Task: estimate the G₀W₀@r2SCAN with spin-orbit coupling result for CrOCl (#59) (on the r2SCAN+U+rVV10 structure).
Answer: computed band gap 3.08 eV
In experiments on CrOCl (Pmmn), the band gap is 2.8 eV (bulk).

Q: What does r2SCAN+D3 give for monoclinic Cu2GeS3 (#9)?
A: The computed least direct gap is 0.50 eV.
Experiment gives it a band gap of 1.59 eV (exciton photoluminescence).

Q: What does vdW-DF3-opt2 give for rock-salt YbP?
A: The magnetic moment is 0.00 μB/atom.

Task: estimate the r2SCANh result for Mn4Nb2O9 (P-3c1) (remark: in its own antiferromagnetic order).
Answer: magnetic moment 0.00 μB/atom

Q: What does LAK give for cubic TiC?
A: The lattice constant a is 4.353 Å.
In the lab, it shows a = 4.327 Å (NaCl type, 298 K).

Q: What does HSE06 hybrid DFT give for zircon-type VNdO4?
A: The formation energy is -3.12 eV/atom.

Q: What does LC-ωPBE give for Ag7AsS6 (P213) (on the r2SCAN structure)?
A: The computed least direct gap is 6.29 eV.

Q: What does r2SCAN+rVV10 give for chalcopyrite SnCdP2 (#122)?
A: The lattice constant a is 5.911 Å and the lattice constant c is 11.551 Å.
In experiments on it, a = 5.901, c = 11.514 Å (chalcopyrite, 298 K).

Q: What does vdW-DF2 give for Ni2B (#140)?
A: The volume is 9.4 Å³/atom.
Experiment gives Ni2B (I4/mcm) a volume of 8.82 Å³/atom (diffraction).

Task: estimate the PBE0 result for CuLaOSe (#129).
Answer: computed least direct gap 3.37 eV
When it is measured, the band gap is 2.8 eV (powder, diffuse reflectance absorption edge).

Task: estimate the revTPSS result for rhombohedral As.
Answer: isotropic shear modulus 33.5 GPa, isotropic Young's modulus 81.0 GPa, isotropic Poisson's ratio 0.209, elastic constant C11 133 GPa, elastic constant C12 43.5 GPa and elastic constant C13 28.4 GPa
Experimentally, it has a Young's modulus of 39 GPa, a C11 of 123.6 GPa (295 K, quoted from Pace et al.), a C12 of 30.3 GPa (single crystal, ultrasonic pulse echo) and a C13 of 64.3 GPa (single crystal, ultrasonic pulse echo).

Task: estimate the HSE06 hybrid DFT result for HgSO4 (#31).
Answer: computed band gap 3.22 eV
As measured, it has a band gap of 4.13 eV (298 K, UV-Vis-NIR transmittance).

Task: estimate the revTPSS result for Al3Ni2Ce (#191).
Answer: longitudinal speed of sound 6.22 km/s, transverse speed of sound 3.71 km/s and Debye temperature 487 K

Task: estimate the r2SCAN+D4 result for Ir3La (#166).
Answer: lattice constant a 5.370 Å and lattice constant c 26.488 Å
Measurements on it find a = 5.32, c = 26.34 Å (rhombohedral PuNi3 type, hexagonal setting, diffraction).

Task: estimate the rev-vdW-DF2 result for wurtzite-stannite CdLi2GeS4.
Answer: formation energy -0.91 eV/atom

Task: estimate the vdW-DF-cx result for zinc-blende CdTe (F-43m).
Answer: TO phonon at Γ 140 cm⁻¹
Experimentally, it has a zone-centre TO phonon of 141 cm⁻¹ (zincblende).

Q: What does RPBE give for cubic Fe3O4 (remark: without LO-TO splitting)?
A: The highest zone-center phonon is 581 cm-1.
As measured, it has a highest zone-centre phonon of 670 cm⁻¹ (cubic spinel (above Verwey transition), single crystal, 150 K, polarized Raman scattering).

Task: estimate the vdW-DF3-opt2 result for AlB2-type VB2 (P6/mmm).
Answer: bulk modulus 291 GPa
In experiments on it, the bulk modulus is 322 GPa.

Task: estimate the BEEF-vdW result for USi3 (#221).
Answer: magnetic moment 0.00 μB/atom

Task: estimate the r2SCANh result for empressite (AgTe).
Answer: computed band gap 0.95 eV
Experiment gives it a band gap of 0.73 eV (orthorhombic).

Q: What does LAK give for L12 Rh3Ta?
A: The lattice constant a is 3.917 Å.
Measurements on Rh3Ta (Pm-3m) find a = 3.86 Å (L1_2).

Q: What does HSE06+D3 give for AlSb (#216)?
A: The volume is 28.2 Å³/atom.
In experiments on it, the volume is 28.86 Å³/atom (diffraction).

Task: estimate the GGA-PBEsol result for AuSe (#12).
Answer: volume 22.2 Å³/atom
Experimentally, it has a volume of 23.02 Å³/atom (diffraction).

Q: What does rVV10 give for InKS2 (#15)?
A: The formation energy is -1.00 eV/atom.